DFT results

crystal, symmetry, system, experiment, functional, remark, result
ZnV2O6, "C2, #5", -1% [100] uniaxial strain, "unstrained ZnV2O6 (C2/m): smallest direct gap 2.6 eV (powder, diffuse reflectance)", GGA-PBEsol, -, computed minimum direct band gap 2.562 eV
YbMn2Ge2, "I4/mmm, #139", (001) plane strained biaxially by -1.6%, -, r2SCAN meta-GGA, not the ground state; doubtful: two programs disagree under PBEsol, density of electronic states g(E) within roughly 0.2 eV on either side of the Fermi level 0.434 states/eV per atom
Ir2Ni4In2C, P4/mmm, -, -, r2SCAN meta-GGA, -, E_f -0.10 eV atom⁻¹
Zr2GePTe2, "P-4m2, #115", cell parameters taken from Zr2GeAsTe2, -, HSE06+D3(BJ), -, computed band gap 0.00 eV
Sn2PbS3, "I4/mmm, #139", -, -, rVV10, -, E_f -0.62 eV atom⁻¹
CsSnBiBr6, "P-31m, #162", -, -, PET-OMAD-S+D3(BJ) (machine-learned potential), -, average volume per atom 36.2 Å^3/atom
1T-PtS2, -, +2.25% [11-20]/[0001] shear strain, -, optB88-vdW, doubtful, hole effective mass (harmonic mean over directions) 0.900 mₑ
GaAlAs2, "Pmc2_1, #26", -, -, GGA-PBEsol, doubtful, direction-averaged optical dielectric constant 11.31; static refractive index n(0) averaged over directions 3.363
Cd2GeSiN4, "I-42m, #121", -, -, MS-B86bl, -, effective mass of electrons 0.15 mₑ
Mg2LaSmCu4, P-6m2, "+1% uniaxial strain along [0001], other dimensions held", -, HSE06 hybrid DFT, -, density of electronic states g(E) within roughly 0.2 eV on either side of the Fermi level 0.518 states/eV per atom; DOS spin polarization near EF 18.28 %; maximum local spin moment 5.717 μB
B20 RhSn, -, -, -, HSEsol, -, computed band gap 0.00 eV
CoPd2Ni9, "P4/mmm, #123", -, -, BEEF-vdW, -, net magnetization 0.68 μB per atom
HfPdAgAl, P-43m, -, -, GGA-PBEsol, -, E_f -0.50 eV atom⁻¹
C5H6N2S4, P-1, at 6 GPa, -, rVV10, -, average volume per atom 10.3 Å^3/atom
PbGa2, "I4/mmm, #139", -, -, r2SCAN meta-GGA, -, E_f 0.16 eV atom⁻¹
PdIr6Sn4, "P3m1, #156", -, -, GGA-PBEsol, -, density ρ 15.42 g/cm3; average nearest-neighbor distance 2.624 Å; a 4.422 Å; lattice parameter c 11.04 Å; average distance from the Ir site to its first coordination shell 2.855 Å